Compound, Symmetry, System, Theory, Remark, Static dielectric constant, measured
Rb₂NaRhH₆, #164, -, BLYP, -, 6.6, -
MgSb₂, #33, -, PBEsol, doubtful, 12.2, -
ZnAl₂O₄ spinel, #227, -, r2SCAN+D4, -, 8.5, "static permittivity = 8.71 (spinel, microwave frequency, transparent SPS ceramic)"
Sr₂SnO₂SeS, #8, +1% isotropic strain within the (100) plane, PBEsol, -, 19.4, -
RbIn2TlSe4, P-6m2, "+2% biaxial strain in the (10-10) plane, other dimensions held", PBEsol, doubtful, 22.5, -
ordered Mg₀.₂₅Cd₀.₇₅Se₀.₂₅Te₀.₇₅, #25, -1% [010] uniaxial strain, PBEsol, doubtful, 10.6, -
R-Nb₂O₅, -, -1% [010] uniaxial strain, PBEsol, -, 22.8, unstrained Nb2O5 (amorphous): static permittivity = 41.4 (ac value)
α-cristobalite GeO2, P41212, +2.25% uniaxial strain along [100], r2SCAN+D3(BJ)-ATM, -, 5.4, "unstrained GeO2 (P42/mnm): static permittivity = 14.5 (single crystal, in the basal plane, infrared reflectance)"
RbC, #189, -, r2SCAN, -, 8.0, -
BeMgZn₂S₄, #111, -, LDA, -, 8.1, -
BaRaCaTeO6, F-43m, -, r2SCAN+D3(BJ), -, 15.6, -
HgP₂, #33, -, PBEsol, -, 16.0, -
Ga₂Al₄P₅As, #156, -, r2SCAN, -, 10.3, -
Hf₃SnO₈, #121, +1.2% isotropic strain within the (001) plane, PBEsol, -, 101.8, "unstrained Hf3SnO8 (alloy, Pbcn): static permittivity = 13 (dielectric measurement)"
PbCd3S4, I-42m, -, PBEsol, -, 10.9, -
Rb₃ClBr₂, #164, -, PBEsol, -, 5.3, -
ordered Cs₂SiAs₁.₅P₀.₅, #8, -, r2SCAN, -, 9.5, -
Rb2PtSe2, Immm, -, r2SCAN, -, 8.5, -
NaLiZnSe2, P3m1, -, PBEsol, doubtful, 10.7, -
Fr₂LuAgBr₆, #225, -0.75% [110] uniaxial strain, r2SCAN+D3(BJ)-ATM, -, 8.5, -
wurtzite MgTe, #186, -2% [112̄0] uniaxial strain, LDA, -, 7.8, "unstrained MgTe (β, wurtzite, P63mc): static permittivity = 6.1"
Cd2Zn4Se4STe, P1, -, r2SCAN, -, 9.7, -
KGaC₂O₆, #148, -, r2SCAN, -, 6.7, -
ordered FrRb₃Te₀.₅Se₁.₅, #42, -, PBEsol, -, 6.6, -
Cs₂SrCdCl₆, #225, +0.8% isotropic strain within the (110) plane, r2SCAN+D4, -, 10.5, -
RbKAuAs, P21/m, on the lattice of RbKAgAs, PBEsol, doubtful, 13.4, -
Li₃BaSr₂P₃, #155, -, GAM, doubtful, 31.5, -
ordered Al₀.₅In₀.₅O, #107, -, r2SCAN, -, 9.3, -
orthorhombic ZrMo₂O₈, -, +2% [001] uniaxial strain, r2SCAN, -, 12.0, -
SiC2N4, Pn-3m, at 4 GPa, r2SCAN+D4, -, 4.5, -
Ga₃Al₄As₇, #119, -, PBEsol, doubtful, 13.1, -
Al5C3N, P63mc, -1.5% biaxial strain in the (10-10) plane, r2SCAN, -, 13.7, -